Computed values

With r2SCAN+rVV10, we obtain for Pd₃AgS₄ [P4₂/m, tetragonal] (remark: without scattering by electrons; metallic, and in good metals electrons carry most of the heat; the lattice part leaves out scattering by electrons, so may be too high) a κL along a at 300 K (BTE, r2SCAN) of 10.95 W/m·K, a r2SCAN lattice thermal conductivity κL in the b direction at 300 K from the phonon Boltzmann equation of 10.95 W/m·K, a c-axis phonon thermal conductivity κph at T = 300 K (Boltzmann transport equation, r²SCAN meta-GGA) of 10.33 W/m·K, an isotope-pure κph at T = 300 K, averaged over directions (BTE, r2SCAN) of 11.14 W/m·K and a κL along the highest-κ direction at 300 K (r2SCAN, BTE) of 10.95 W/m·K. With HSE06, we obtain for CdAsP [I2₁2₁2₁, orthorhombic] a theoretical bandgap of 1.17 eV. With r2SCAN, we obtain for B₈O [Cm, monoclinic] a κL along the highest-κ direction at 300 K (r2SCAN, BTE) of 132.96 W/m·K. With r2SCAN, we obtain for a (332)-oriented Ta₂B surface [I4/mcm, tetragonal] a surface energy of 3.41 J m-2. With r2SCAN, we obtain for CaCd2Sb2 [P-3m1] (temperature: 300) a c-axis phonon thermal conductivity κph at T = 300 K (Boltzmann transport equation, r²SCAN meta-GGA) of 1.55 W/m·K. In the lab, it shows a thermal conductivity of 1.06 W/(m K) (295 K, less the electrons' part, measured total less a negligible Wiedemann-Franz part). Calculations on wurtz-kesterite ZnCu₂SiS₄ with DD-r2SCANH with spin-orbit coupling yield a theoretical bandgap of 3.31 eV. Experiment gives ZnCu2SiS4 (wurtz-stannite, Pmn21) a band gap of 3.1 eV (indirect, E parallel to c, extrapolated to 0 K). Calculations on ScCrO4 [Cmmm] with r2SCAN+U yield a maximum local moment m_max of 1.12 μB, a Js of 0.18 T, an absolute DOS spin polarization at EF of 100 % and a magnetic energy difference ΔE = E_other − EFM (lowest-energy other order) of 5 meV per magnetic atom. Calculations on NbCoSn [F-43m] with phonons at Γ and the response to a field (r2SCAN) yield a relative permittivity εr (static, AMSET input) of 34.2 and an effective polar phonon energy of 39 meV. Calculations on Sc₂SiS [I4₁/amd, tetragonal] with r2SCAN, with independent particles yield a k_film(193 nm) of 1.57 and an optical constant n of the film at a wavelength of 193 nm of 1.80. With r2SCAN+U, we obtain for V₂NiTe₂O₁₀ [P1̄, triclinic] an incompressibility of 68 GPa. With r2SCAN, from the elastic constants, we obtain for GaCu₂Te₃ [Cc, monoclinic] a vL (polycrystal) of 3.72 km s⁻¹, a polycrystalline shear wave velocity vs of 1.82 km s⁻¹ and a Debye characteristic temperature from elastic data of 202 K. Calculations on AlGaSb₂ [I4̄2d, tetragonal] with perturbation theory (r2SCAN) yield a high-frequency dielectric constant used as input to AMSET of 12.2. Calculations on MgLa₃N [Pm3̄m, cubic] with PBEsol yield a formation energy per atom of -0.64 eV/atom. With r2SCAN+rVV10, we obtain for Sn4P3 [R-3m] an incompressibility of 60 GPa. With r2SCAN, we obtain for Pb₂La₄O [I4/mmm, tetragonal] a maximum local moment m_max of 0.19 μB, a Js of 0.09 T and an absolute DOS spin polarization at EF of 50 %. Calculations on a (121)-oriented Al₂ZnSe₄ surface [I4̄, tetragonal] with r2SCAN+rVV10 yield a surface energy of 0.76 J m-2. Calculations on Sr₂SbH [P4/mmm, tetragonal] with r2SCAN+rVV10 yield a density ρ of 4.15 g cm⁻³, an energy above the convex hull of competing phases of 102 meV atom⁻¹ and a cohesion energy of 3.25 eV/atom. Calculations on CrB-type GaSc with r2SCAN (remark: the magnetic order is undecided) yield a maximum local moment m_max of 0.10 μB, a Js of 0.06 T, an absolute DOS spin polarization at EF of 24 % and a magnetic energy difference ΔE = E_other − EFM (lowest-energy other order) of 2 meV per magnetic atom. With r2SCAN+rVV10, we obtain for SiAsSe [P1̄, triclinic] a κL along a at 300 K (BTE, r2SCAN) of 5.11 W/m·K, a r2SCAN lattice thermal conductivity κL in the b direction at 300 K from the phonon Boltzmann equation of 13.27 W/m·K, a c-axis phonon thermal conductivity κph at T = 300 K (Boltzmann transport equation, r²SCAN meta-GGA) of 3.27 W/m·K, a phonon mean free path at 50% cumulative lattice thermal conductivity at 300 K (BTE, r2SCAN) of 40.8 nm, an isotope-pure κph at T = 300 K, averaged over directions (BTE, r2SCAN) of 6.65 W/m·K and a four-phonon contribution to the total scattering rate of heat-carrying phonons at 300 K (BTE, r2SCAN) of 9.8 %. With r2SCAN, we obtain for AlB2-type TiB₂ a modulus of rigidity (G) of 268 GPa and an E of 599 GPa. When it is measured, the shear modulus is 259 GPa (ceramic, extrapolated to zero porosity) and the Young's modulus is 565 GPa (polycrystal, 293 K, evaluated trend of published measurements). Calculations on Nb2AsS10 [P21212] with HSE06 with spin-orbit coupling where it matters, averaged at 300 K yield an average effective mass of holes with the HSE06 hybrid functional of 2.94 m0. With r2SCAN+rVV10, we obtain for Ga₄SbAs₃ [P4̄3m, cubic] a formation energy per atom of -0.35 eV/atom. Calculations on ilmenite-type TiZnO₃ [R3̄, rhombohedral] with HSE06 yield an aa component of the lattice thermal conductivity tensor at 300 K (phonon Boltzmann equation, DFT-HSE06) of 5.99 W/m·K, a κL along b at 300 K (BTE, HSE06) of 5.99 W/m·K, a c-axis lattice thermal conductivity at 300 K from the Boltzmann transport equation with HSE06 of 4.62 W/m·K, a phonon mean free path at which the normalized cumulative κL reaches 0.5 (BTE with HSE06, T = 300 K) of 29.0 nm, an average isotopically pure lattice thermal conductivity at 300 K (BTE, HSE06) of 5.58 W/m·K and a proportion of heat-carrying phonon scattering due to 4-phonon interactions at 300 K (Peierls-Boltzmann equation, HSE06 hybrid functional) of 14.4 %. With r2SCAN, we obtain for Zr₂ScSb [I4̄, tetragonal] a volume of 23.3 Å³/atom. With r2SCAN+rVV10, we obtain for Sn₂InTe₃ [P3̄m1, trigonal] a volume of 31.0 Å³/atom. Calculations on La6IrO12 [R-3] with r2SCAN (remark: the magnetic order is undecided) yield a total magnetic moment per atom of 0.16 Bohr magnetons per atom. With r2SCAN+rVV10, we obtain for a (100)-oriented VMgLiO₄ surface [Cmcm, orthorhombic] a surface energy of 1.06 J m-2. With r2SCAN+U, we obtain for CrLaTeO₆ [P3̄1c, trigonal] (remark: without scattering by spins) a BTE-calculated LTC along the a axis at 300 K using r2SCAN+U of 8.61 W/m·K, a lattice thermal conductivity along the b axis at 300 K (BTE, r2SCAN+U) of 8.61 W/m·K, a phonon thermal conductivity in the c direction at 300 K from the BTE with r2SCAN+U force constants of 6.26 W/m·K, a phonon thermal conductivity κph in the direction where it is highest, from the Boltzmann equation with r2SCAN+U at 300 K of 8.61 W/m·K and a r2SCAN+U BTE mean phonon thermal conductivity at 300 K neglecting phonon-isotope scattering of 7.88 W/m·K. Calculations on K2Mg3SiP4 [C222] with HSE06 yield a theoretical minimum direct energy gap of 2.46 eV. With r2SCAN+rVV10, with independent particles, we obtain for SnIn₂Te [I4̄2d, tetragonal] (gap: own, wavelength: 365, period: 100, width: 30, height: 150) an optical constant n of the film at a wavelength of 365 nm of 3.32 and a k_film(365 nm) of 2.21. Calculations on Ni₄SmAs₂ [P4₂/mnm, tetragonal] with r2SCAN yield a density ρ of 8.95 g cm⁻³, an energy above the convex hull of competing phases of 24 meV atom⁻¹ and a density of states at the Fermi level of 0.79 per eV per atom. With r2SCAN, we obtain for Chevrel-phase Mo₆SmS₈ a density ρ of 5.91 g cm⁻³, an energy above the convex hull of competing phases of -42 meV atom⁻¹ and a density of states at the Fermi level of 0.38 per eV per atom.